Simulation summary

SrLa5In4 (P4/mmm), (110) surface, 11.0 Å film | r2SCAN | D(E) averaged from about 0.2 eV below to about 0.2 eV above EF: 1.059 states/eV per atom
orthorhombic V5InC2 (Immm) | r2SCAN | D(E) averaged from about 0.4 eV below to about 0.4 eV above EF: 0.586 states/eV per atom | Hill-averaged shear modulus GH: 104.2 GPa | VRH Young's modulus: 268.7 GPa | VRH Poisson's ratio: 0.290 | vL (polycrystal): 7.196 km s⁻¹ | isotropic aggregate VS: 3.915 km s⁻¹
RhPt2Cu8 (C2/m), (001) surface, 11.1 Å film | r2SCAN | D(E) averaged from about 0.2 eV below to about 0.2 eV above EF: 0.459 states/eV per atom
monoclinic Sr5S4Se (C2/m), P_{S} (site 2 of 2), 1 in 12 | HSE06 | a: 14.33 Å | unit-cell edge length b: 4.324 Å | cell parameter along the c axis: 10.49 Å | ⟨d⟩ from the doped site to its 6 NNs: 3.084 Å | ΔV/V (per-atom volumes): 0.736 %
Ga4BP4Sb, thin film exposing the (11-20) face, about 8 Å thick (on the ordered crystal's own axes), with As for the outermost P | MS-PBEl | calculated Eg^dir: 0.744 eV
monoclinic Zr2Ti2C3(0 0 1) surface (C2/m), 10.5 Å film | r2SCAN+rVV10 | surface energy: 2.38 J/m2
Ga7AlN6P2 (Cm), S substituting for P (next to 1 Al and 3 Ga), 1 in 4 | r2SCAN+SOC (remark: doubtful: it includes the strain energy of another functional's geometry) | ΔE_sub: 0.01 eV
tetragonal Fe3PtNi3(1 0 0) surface (I4mm), 5.1 Å film | HSE06 | maximum local spin moment: 3.516 μB
rhombohedral Sc3Ru3ZnGa8 (R3m), middle pair | r2SCAN+SOC (remark: doubtful: it includes the strain energy of another functional's geometry) | E(pair) − E(isolated defects): 0.249 eV
tetragonal Sc2Pd2Pb (P4/mbm), In_{Pb}, 1 in 6 | mBEEF | D(E) averaged from about 0.4 eV below to about 0.4 eV above EF: 0.525 states/eV per atom
trigonal SrAl2Ge2O8 (P-3), S_{O} (2-fold site), 1 in 24 | MS-B86bl (remark: doubtful: it includes the strain energy of another functional's geometry) | ΔE_sub: 3.67 eV
zinc-blende AlAs (F-43m) | DD-RSH-CAM | calculated max. energy gap near EF: 2.267 eV | calculated HOMO-LUMO energy gap ΔEHL: 2.267 eV [experiment: band gap 2.16 eV]